{"formula": "PbZrO₃", "sg": "#99", "case": "biaxially strained by -0.75% in the (001) plane", "xc": "MACE-MPA-0 (machine-learned potential)", "lowest zone-center optical phonon frequency (negative if imaginary) [cm⁻¹]": -52.69}
{"formula": "cubic KPbCl₃", "xc": "vdW-DF-cx", "cell volume per atom [Å³/atom]": 35}
{"formula": "CuAg₂Sn", "sg": "#225", "xc": "SevenNet-l3i5 (machine-learned potential)", "remark": "without LO-TO splitting", "highest Γ-point phonon frequency [cm⁻¹]": 119}
{"formula": "Fe₃Co", "sg": "#65", "case": "uniaxially strained by +1.5% along [001]", "xc": "LDA", "remark": "doubtful", "electronic density of states near the Fermi level (within about 0.2 eV) [states/eV per atom]": 1.309}
{"formula": "La₂FeAlO₆", "sg": "#12", "xc": "revPBE", "remark": "doubtful: it includes the strain energy of another functional's geometry", "heat of formation [eV/atom]": -2.8}
{"formula": "WMoS₂Te₂", "sg": "#156", "case": "uniaxially strained by -0.8% along [11̄00]", "xc": "HSE06@PBE", "calculated band gap [eV]": 0.7}
{"formula": "W3MoSe5Te3", "sg": "P3m1", "case": "+1.5% shear strain between [11-20] and [0001]", "xc": "rev-vdW-DF2", "remark": "doubtful", "m_h* (harmonic average over directions) [m0]": 1.256}
{"formula": "LiBeAs", "sg": "P4/nmm", "case": "+2% uniaxial strain along [100], other dimensions held", "xc": "PBE0@PBE", "calculated smallest direct gap [eV]": 2.455}
{"formula": "Ta₄C₅", "sg": "#87", "case": "+2% biaxial strain parallel to (001), zero out-of-plane strain", "xc": "PBE", "average nearest-neighbor distance [Å]": 2.188, "d_min(C–first shell) [Å]": 2.185, "d_max from C to its first coordination shell [Å]": 2.375}
{"formula": "LiCo₃Pt₄O₁₂", "sg": "#204", "xc": "r²SCAN", "total magnetic moment per atom [μB/atom]": 0.1}
{"formula": "NbFeCoSi", "sg": "#216", "case": "uniaxially strained by +3% along [110]", "xc": "PBEsol", "cell volume per atom [Å³/atom]": 12}
{"formula": "NiCd2Al", "sg": "Pm", "xc": "MACE-MPA-0 (machine-learned potential)", "cell volume per atom [Å³/atom]": 18}
{"formula": "VCoSi", "sg": "#216", "case": "biaxially strained by -1% in the (001) plane", "xc": "SevenNet-l3i5 (machine-learned potential)", "strain-induced change in total energy [meV/atom]": 1.453, "average in-plane normal stress (+ tensile, − compressive) [GPa]": -1.689}
{"formula": "HfNbO₄", "sg": "#11", "xc": "SevenNet-l3i5 (machine-learned potential)", "remark": "doubtful: it relaxed to a cell whose proportions differ from the given one's by over 8%", "lowest zone-center optical phonon frequency (negative if imaginary) [cm⁻¹]": 60.33}
{"formula": "AuIn₃", "sg": "#12", "case": "biaxially strained by -0.75% in the (001) plane", "xc": "PBEsol", "electronic density of states near the Fermi level (within about 0.2 eV) [states/eV per atom]": 0.405, "average in-plane normal stress (+ tensile, − compressive) [GPa]": -0.419}
{"formula": "ferroelectric orthorhombic HfO₂", "xc": "PBE", "cell volume per atom [Å³/atom]": 11, "experiment": "HfO2 (P21/c): volume 11.53 Å³/atom (diffraction)"}
{"formula": "RuCoIr₂Si₈", "sg": "#10", "xc": "PET-OMat-S (machine-learned potential)", "remark": "without LO-TO splitting", "highest Γ-point phonon frequency [cm⁻¹]": 367}
{"formula": "AgTlTe", "sg": "#62", "xc": "LDA", "electron effective mass m* [m0]": 0.15}
{"formula": "Si", "sg": "#139", "xc": "PET-OMat-S (machine-learned potential)", "cell volume per atom [Å³/atom]": 14, "experiment": "Si (Fd-3m): volume 20.02 Å³/atom (300 K, diffraction)"}
{"formula": "ScH₂", "sg": "#225", "case": "at the lattice parameters of TiH₂", "xc": "r²SCAN", "calculated band gap [eV]": 0.0}
{"formula": "RuNiAgAl₂", "sg": "#107", "xc": "WC", "electronic density of states near the Fermi level (within about 0.2 eV) [states/eV per atom]": 0.502}
{"formula": "Rb6Cl5Br", "sg": "Cmmm", "xc": "PBEsol", "crystal density [g/cc]": 3.547, "average nearest-neighbor distance [Å]": 3.373, "lattice parameter along the a axis [Å]": 7.833, "cell parameter along the b axis [Å]": 23.50, "c [Å]": 3.916, "average Rb-site bond length (first coordination sphere) [Å]": 3.570}
{"formula": "CoZrH3", "sg": "Cmcm", "case": "no spin", "xc": "LDA (VWN)", "calculated band gap [eV]": 0.0}
{"formula": "Sb2GaP3", "sg": "P3m1", "xc": "PBE", "cell volume per atom [Å³/atom]": 30}